Calculated properties

* AlN (F-43m), (110) surface, 4.6 Å film: DFT (PBE) E_vac − E_VBM 5.2 eV [experiment: AlN (P63mc): ionisation energy = 9.5 eV (air-exposed epitaxial film, unchanged after sputter and anneal, synchrotron ARUPS)]
* MoRe₃S₄Te₄ (R3m, #160), molybdenum-site aluminum (AlMo), 1 in 4: DFT (r2SCAN) cell length a 7.104 Å, unit cell dimension c 18.29 Å, mean distance between the dopant and its 3 nearest neighbours 2.392 Å, volume change per atom 1.406 %
* GaAlNP (Pmm2, #25): DFT (r2SCAN) cell length a 3.487 Å, cell parameter along the b axis 3.537 Å, unit cell dimension c 4.906 Å
* cubic zirconium oxysulfide: DFT (PBEsol) atomic volume 15 A^3/atom [experiment: volume = 15.40 Å³/atom (diffraction)]
* LuHf₂Zr (P6̄m2, #187): DFT (PBE) N(E) within ~0.2 eV of EF 0.865 states/eV per atom, avg. Fermi velocity vF 2.800 10⁵ m/s
* ordered Hf₀.₅Ti₀.₅N (110) surface (P4/mmm, #123), 6.6 Å film: DFT (PBE) workfunction 2.5 eV
* θ-alumina, neutral aluminum monovacancy (VAl) (6-fold site), 30-atom cell, Al-rich: DFT (PBE) (remark: doubtful: it includes the strain energy of another functional's geometry) E_form 12.3 eV
* SnGe₃Si₈ (P3m1, #156), neutral germanium-on-silicon antisite (GeSi) (site 3 of 8), 36-atom cell, from the pure elements: DFT (PBEsol) (remark: doubtful: it includes the strain energy of another functional's geometry) E_form -0.1 eV